Simulation summary

At the r2SCAN meta-GGA level, KBa3CdAsS3 (R3m) shows a magnetization M of 0.00 μB per atom. At the r2SCAN meta-GGA level, the (2-1-13) surface of SrLa6ThZr6N14 (#148) shows a specific surface energy of 1.11 J/m^2. At the r2SCAN meta-GGA level, PaTa (P4/nmm) shows a theoretical density of 16.24 g/cm³, a ΔE vs. competing phases of 100 meV/atom, a cohesive energy per atom of 7.07 eV/atom and a DOS at E_F of 1.26 per eV per atom. At the DFT (HSE06) level, AgNb2F12 (#2) (start: HSE06) shows a HSE06 starting-point band gap for G0W0 of 3.25 eV. According to r2SCAN+U+rVV10, CuSeO4 (P-1) has a lowest optical phonon frequency at Γ of 40 1/cm. At the r2SCAN+rVV10 level, PbHfGe4O12 (#12) shows a mean atomic volume of 10.5 Å³ per atom. According to band alignment in G0W0 (on r2SCAN's bands), the (101) surface of RbLaSi2Te2O12 (#5) has a G0W0 ionization potential of the most stable surface of 9.12 eV and a depth of the G0W0 conduction band minimum below the vacuum level at the most stable surface of 3.60 eV. According to r2SCAN meta-GGA, HfO2 (#29) (without spin polarization) has a mean atomic volume of 11.1 Å³ per atom. In the lab, HfO2 (P21/c) shows a volume of 11.53 Å³/atom (diffraction). According to r2SCAN+rVV10, the (0001) surface of Zr5Bi3 (#193) has an electron work function of 3.39 eV. At the HSE06 hybrid DFT level, Li10Mg4O9 (#137) shows an E_f of -2.17 eV/atom. At the r2SCAN meta-GGA level, Y12ZrPd12Sn11 (#38) (remark: the magnetic order is undecided) shows a maximum local moment m_max of 0.11 μ_B, a volume magnetization μ_0M of 0.01 T and a magnitude of the spin polarisation P at the Fermi energy of 6 %. At the the study of adsorption in HSE06 (starting from r2SCAN's structures) level, the (110) surface of Y2Ru2O7 (#227) shows a HSE06 ΔE_ads(H) of -1.34 eV. At the r2SCAN meta-GGA level, TlIn7Te8Se4 (#1) shows a mean atomic volume of 35.3 Å³ per atom. At the r2SCAN meta-GGA level, ScP5O14 (#62) shows a theoretical density of 2.94 g/cm³, a ΔE vs. competing phases of 26 meV/atom and a cohesive energy per atom of 5.50 eV/atom. At the HSE06+D3 level, BiCu4AsI4 (#160) shows a mean atomic volume of 25.8 Å³ per atom. At the r2SCAN+rVV10 level, Ba2Sr2Bi2I (#166) shows an E_f of -1.26 eV/atom. At the r2SCAN+rVV10 level, ordered Sn0.5Ge0.5As (#12) shows an E_f of -0.04 eV/atom. At the r2SCAN+U+rVV10 level, the (001) surface of Ni(NO3)2 (#2) shows a specific surface energy of 0.29 J/m^2. According to r2SCAN meta-GGA, Sr2Nb2SiO7 (#29) has a magnetization M of 0.00 μB per atom. According to r2SCAN meta-GGA, a He(i) center in Zr2Al3C4 (#194) has a binding energy of an extra helium atom to the host lattice of -2.06 eV, a relaxation volume of one He interstitial of 3.3 Å³ and a change in the cell's net magnetic moment due to a single helium interstitial of 0.00 μ_B. At the G0W0 with the Bethe-Salpeter equation (from r2SCAN) level, TiSn3O8 (#13) shows a computed optical gap E_opt from G_0W_0 plus the Bethe-Salpeter equation of 3.82 eV, a lowest direct excitonic transition energy from G₀W₀ and the Bethe–Salpeter equation of 3.82 eV and a computed binding energy of the exciton associated with the optical gap of 0.43 eV. According to r2SCAN meta-GGA, Zr5Sb3O (#193) has an E_f of -1.22 eV/atom. At the r2SCAN meta-GGA level, the (110) surface of inverse spinel MgFe2O4 (#74) shows a specific surface energy of 1.37 J/m^2. At the r2SCAN meta-GGA level, NaHf3Zr6Al6C12Bi2 (#166) shows a degree of elongation of the equilibrium particle shape of 1, a flatness of the equilibrium crystal shape of 5.8, a proportion of the equilibrium particle surface occupied by the dominant facet type of 76 %, a surface energy weighted by Wulff facet area fractions of 0.68 J/m^2 and a formation energy of a 5-nanometer particle of -0.577 eV/atom. According to r2SCAN+rVV10, Mg2CdBeS4 (Pmn21) has a computed band gap E_g of 3.39 eV. According to r2SCAN+D4, emplectite BiCuS2 has a mean atomic volume of 21.6 Å³ per atom. In the lab, BiCuS2 (Pnma) shows a volume of 21.81 Å³/atom (diffraction). According to r2SCAN+rVV10, the (001) surface of BaLa3Ga4 (#47) (alternate slab termination) has a specific surface energy of 0.60 J/m^2. At the r2SCAN meta-GGA level, MnO (I-4m2) shows a G of 25 GPa and a Young's modulus of 71 GPa. As measured, MnO (Fm-3m) has a shear modulus of 68.3 GPa (300 K). As measured, MnO (cubic, Fm-3m) has a Young's modulus of 173 GPa (polycrystal, 293 K). According to r2SCAN meta-GGA, the (100) surface of A15 Mo3Ga has a specific surface energy of 2.79 J/m^2. At the r2SCAN meta-GGA level, the (11-20) surface of Ti3Mo4 (#166) shows a specific surface energy of 2.41 J/m^2. At the r2SCAN meta-GGA level, AgBTe2 (I-42d) shows a theoretical density of 6.39 g/cm³ and a cohesive energy per atom of 3.25 eV/atom. At the r2SCAN meta-GGA level, V9Hg2B16 (R-3m) shows a theoretical density of 7.10 g/cm³, a ΔE vs. competing phases of 61 meV/atom, a cohesive energy per atom of 5.94 eV/atom and a DOS at E_F of 0.44 per eV per atom.